Simulation summary

| Formula | Space group | System | Method | Remark | Result | lab value |
|---|---|---|---|---|---|---|
| HfMo2O8 | P-3m1 | - | r²SCAN+D3(BJ) | - | ΔH_f -2.55 eV per atom | - |
| Hg2Ge2Bi3As | C2 | - | N12 | - | ΔH_f 0.16 eV per atom | - |
| ordered Hg0.25Cd0.75Se0.5Te0.5 | Amm2 | - | PBEsol+D3(BJ) | - | computed bandgap 0.00 eV | - |
| Ca2SrHf2O7 | I4/mmm | - | DFT (PBEsol) | - | ΔH_f -3.26 eV per atom | - |
| Lu4Cu4O4SSe3 | P4mm | - | optB86b-vdW | - | effective mass of electrons 0.21 m_0 | - |
| ordered Hg0.8Zn0.2Se0.4Te0.6 | Imm2 | - | PET-OMAD-S (machine-learned potential) | - | bulk modulus B 46 GPa | - |
| Sr2Ca4Te3Se3 | C2/m | - | r2SCAN meta-GGA | - | average volume per atom 31.0 Å^3/atom | - |
| CaNi2SiAs | I4mm | - | DFT (PBEsol) | - | ab-plane ρ × λ 12.59 10⁻¹⁶ Ω m²; ρ × λ parallel to the c axis 11.07 10⁻¹⁶ Ω m²; Poisson's ratio (Hill) 0.286; longitudinal sound speed in the polycrystalline material 5.727 km s⁻¹; transverse sound velocity v_t of the polycrystalline aggregate 3.133 km s⁻¹; θ_D from elastic constants 418.9 K | - |
| ZrTi3Si2Ge2 | Pm | - | r2SCAN meta-GGA | - | a-axis length 5.158 angstrom; unit-cell edge length b 3.671 angstrom; c 7.276 angstrom; theoretical density 5.622 g/cm3; mean NN distance 2.539 angstrom; lattice parameter β (conventional cell) 110.7 ° | - |
| BaAuAs | P-6m2 | - | DFT (PBEsol) | - | average volume per atom 26.6 Å^3/atom | - |
| YCoSi2 | Cmcm | on the lattice of LaCoSi2 | AM05+SOC | - | DOS near E_F (about ±0.2 eV) 0.530 states/eV per atom; largest single-site spin moment (m_max) 0.452 μ_B; largest single-atom μ_orb (magnitude) 0.023 μ_B | - |
| MgAg2GeSSe3 | Cm | - | MS2 | - | effective mass of electrons 0.13 m_0 | - |
| Al5PN2Sb2 | Imm2 | - | mTASK | - | DOS near E_F (about ±0.2 eV) 0.235 states/eV per atom | - |
| ordered AgIn0.5Al0.5Se2 | I-4 | - | PBE0-1/3 | - | computed smallest direct gap 2.817 eV | - |
| KSrHgAs | F-43m | - | DFT (PBEsol) | - | ΔH_f -0.60 eV per atom | - |
| GeSi3 | P-4m2 | - | GW (G0W0@PBE) | - | computed smallest direct gap 1.107 eV | - |
| HgBe7S5Se3 | P3m1 | - | PET-OMat-S+D3(BJ) (machine-learned potential) | - | ΔH_f -0.83 eV per atom | - |
| Sr2AuSb | I4/mmm | - | DFT (PBEsol) | - | average volume per atom 29.4 Å^3/atom | - |
| Be2CdZn2S5 | R3m | - | DFT (PBEsol) | without LO-TO splitting | maximum zone-center phonon frequency (no LO-TO splitting) 624 cm^-1 | - |
| BaAu2O2 | I41/amd | - | r2SCAN meta-GGA | - | lowest Γ-point phonon frequency excluding acoustic modes (imaginary reported as negative) 27.50 cm^-1 | - |
| ZnPd2Si2 | C2/m | - | r2SCAN meta-GGA | - | average volume per atom 16.0 Å^3/atom | - |
| Ti3Co | Immm | +4.5% shear strain between [100] and [001] | MEAM (force field) | doubtful: it relaxed to a cell whose proportions differ from the given one's by over 8% | lowest Γ-point phonon frequency excluding acoustic modes (imaginary reported as negative) 120.9 cm^-1 | - |
| caesium hexachloroplumbate(IV) | P-3m1 | - | optB86b-vdW | - | ΔH_f -1.56 eV per atom | - |
| KCl | P63/mmc | - | HSE06 hybrid DFT | without LO-TO splitting | maximum zone-center phonon frequency (no LO-TO splitting) 149 cm^-1 | KCl (Fm-3m): highest zone-centre phonon = 145.4 cm⁻¹ |